DFT results

SevenNet-0 (machine-learned potential) run on Y2TaCo2 (Immm), -3% biaxial strain in the (001) plane finished: atomic volume = 18.8 A^3/atom
r²SCAN run on TiMoNiRu5 (Pmm2), on the lattice of TiMoNiAl5 finished: electronic density of states near the Fermi level (within about 0.2 eV) = 0.902 states/eV per atom
GGA-PBEsol run on hexagonal molybdenum phosphide, biaxially strained by +2% in the (11-20) plane finished: electronic density of states near the Fermi level (within about 0.2 eV) = 0.397 states/eV per atom, mean carrier speed at the Fermi energy = 6.150 10⁵ m/s, strain energy = 16.53 meV/atom, mean in-plane stress (negative in compression) = 9.278 GPa
HSE run on TlMgSbBr6 (P-31c) finished: ΔE relative to the P312 configuration = -0.056 meV/atom
GGA-PBEsol run on Ag7Pd2 (I4/mmm) (remark: doubtful) finished: electronic density of states near the Fermi level (within about 0.2 eV) = 0.327 states/eV per atom
SevenNet-l3i5 (machine-learned potential) run on Co2PtAl3 (P4/mmm) finished: min. optical phonon freq. at Γ (imag. as negative) = 73.03 1/cm
MS-PBEl run on Mn3Cd11 (C2/m) finished: electronic density of states near the Fermi level (within about 0.4 eV) = 0.453 states/eV per atom, spin polarization P close to the Fermi level = -34.61 %, maximum local spin moment = 3.965 Bohr magnetons
GGA-PBEsol run on SnPbGe2 (Pmc21) finished: electronic density of states near the Fermi level (within about 0.4 eV) = 0.146 states/eV per atom
HSE12s run on yttrium scandate (Pnma), [001] axis strained by -3%, remaining dimensions unchanged finished: computed lowest direct bandgap = 6.885 eV, median of the optical transition energies = 10.96 eV
GGA-PBEsol run on CaMg2BN3 (I4/mmm) finished: bulk elastic modulus = 103 GPa
HSE run on W2TiO6 (P-6m2) finished: computed E_gap = 0.00 eV
N12-SX run on SrBi2S4 (R-3m) finished: computed E_gap = 1.93 eV
r²SCAN run on Sr2ZnPBi (Cmc21), at a pressure of 4 GPa finished: atomic volume = 26.9 A^3/atom
HISS run on K3MnCl5 (I4/mcm), spins alternating (101) planes (remark: doubtful: it includes the strain energy of another functional's geometry) finished: total energy relative to the ferromagnetically initialized calculation = -0.86 meV per Mn atom
r²SCAN run on In5Ga3As5Sb3 (R3m), biaxially strained by -1.2% in the (0001) plane finished: strain energy = 2.626 meV/atom, mean in-plane stress (negative in compression) = -1.296 GPa
GGA-PBEsol run on CeWO4 (C2/c) finished: electronic density of states near the Fermi level (within about 0.4 eV) = 1.449 states/eV per atom, spin polarization P close to the Fermi level = 45.21 %, maximum local spin moment = 0.551 Bohr magnetons
LDA run on niobium metal (Fd-3m) finished: bulk elastic modulus = 190 GPa [experimental value: Nb (Im-3m): bulk modulus = 163.78 GPa (298 K)]
rMGGAC run on 4Hb-tantalum(IV) sulfide (P63/mmc), +3% uniaxial strain parallel to [1-100] finished: computed E_gap = 0.00 eV
CAM-B3LYP run on NaAgRuCl6 (P312) finished: magnetization M = 0.22 μB per atom
HSE06+D3 run on Zr2SOH2Br2 (Pm), shear strain of +3.6% between the [100] and [010] directions finished: computed E_gap = 3.31 eV
vdW-DF-C09 run on V2ReS6 (Cm) finished: ΔE_f = -1.23 eV per atom
SOGGA run on RuNiPtGa (F-43m) finished: min. optical phonon freq. at Γ (imag. as negative) = 138.6 1/cm
r²SCAN run on Ni2Se3 (R-3), using the V2Se3 cell parameters finished: electronic density of states near the Fermi level (within about 0.2 eV) = 0.676 states/eV per atom
r²SCAN run on TaZrCoSi2 (C2/m), using the HfZrCoSi2 cell parameters finished: mean nearest-neighbor separation = 2.454 angstrom, avg. NN distance at the Ta site (10 neighbors) = 2.777 angstrom
GGA-PBEsol run on AuAg8 (I4/mmm) finished: atomic volume = 16.7 A^3/atom
PET-OMat-S (machine-learned potential) run on Co6Ni2SiGe3 (P3m1) finished: atomic volume = 11.4 A^3/atom
HSE run on C10H14O4Pt (P-1), at a pressure of 1.5 GPa finished: computed lowest direct bandgap = 3.540 eV, hole eff. mass (directional harmonic avg.) = 1.503 m0
r²SCAN run on Zr4CN (Cmmm) finished: crystal density = 6.495 g/cc, mean nearest-neighbor separation = 2.289 angstrom, lattice parameter a = 7.704 angstrom, b-axis lattice constant = 7.729 angstrom, cell parameter along the c axis = 3.357 angstrom, avg. NN distance at the Zr site (3 neighbors) = 2.295 angstrom
GGA-PBEsol run on Mn2FePt9 (P-3m1) finished: ΔE_f = -0.27 eV per atom
MACE-MPA-0 (machine-learned potential) run on A-gadolinia, biaxially strained by +1.5% in the (10-10) plane finished: atomic volume = 14.6 A^3/atom [experimental value: unstrained Gd2O3 (Ia-3): volume = 15.70 Å³/atom (diffraction)]
TASK run on La2Te2S (R-3m), biaxially strained by -1.5% in the (0001) plane finished: computed lowest direct bandgap = 2.017 eV
r²SCAN run on PbSiCSn (Pmm2) finished: lattice parameter a = 3.314 angstrom, b-axis lattice constant = 3.519 angstrom, cell parameter along the c axis = 14.85 angstrom, crystal density = 7.020 g/cc, mean nearest-neighbor separation = 2.367 angstrom